TaAs (1 1 0) (I4₁md), 7.3 Å thick film
functional: DFT-HSE06
E_vac − EF: 4.2 eV

Ni₃Al₄ (0 0 1) (C2/m), 9.1 Å thick film
functional: AM05
E_vac − EF: 4.2 eV

HfZrTaSe₆, I_Se (next to 2 Ta and 1 Zr) in a sheet, substitution level 1/18
functional: DFT-r2SCAN
remark: doubtful
E_vac − EF: 4.9 eV

CsCl-type CoAl (1 1 0), 16.1 Å thick film
functional: DFT-PBEsol
E_vac − EF: 5.0 eV

ZrTaC2 (P4/mmm), (110) surface, 9.1 Å film
functional: DFT-r2SCAN
E_vac − EF: 3.4 eV

NbMo₂ (1 0 0) (Fmmm), 6.3 Å thick film
functional: DFT-PBEsol
E_vac − EF: 3.9 eV

Sn₂CSi (112̄0) (P3m1), 5.9 Å thick film
functional: DFT-PBE
E_vac − EF: 4.7 eV

Ti, (10-10) film, about 13 Å thick, with Ta for the outermost Ti
functional: WC
E_vac − EF: 3.8 eV

PbHgTe₂ (P3m1), two-dimensional crystal, number of layers: 2
functional: rev-vdW-DF2
E_vac − EF: 5.4 eV

modderite (CoAs), (0 1 0) face, 5.2 Å thick film
functional: r²SCAN+rVV10
remark: doubtful
E_vac − EF: 5.0 eV

bct In (1 1 0), 13.5 Å thick film
functional: PBEsol+D3(BJ)+SOC
E_vac − EF: 4.0 eV
expt.: In (I4/mmm): work function = 4.12 eV

Ba₄Sr, (100)-oriented slab, slab thickness ca. 11 Å, Miller indices {210} in the underlying cubic lattice, Ca substitution at the outermost Ba positions
functional: revPBE
E_vac − EF: 1.1 eV

FePtNi₂ (1 1 0) (Imma), 6.3 Å thick film
functional: BLYP
E_vac − EF: 4.7 eV

AgAs2 (Pnnm), (001) surface, 4.5 Å film
functional: DFT-PBEsol
E_vac − EF: 4.2 eV

epsilon-Ag3Sn (Pmmn), (100) surface, 12.2 Å film
functional: PBE+D3
E_vac − EF: 4.5 eV

CaSi₂, (112̄0)-oriented slab, thickness t ≈ 12 Å
functional: DFT-PBE
E_vac − EF: 3.9 eV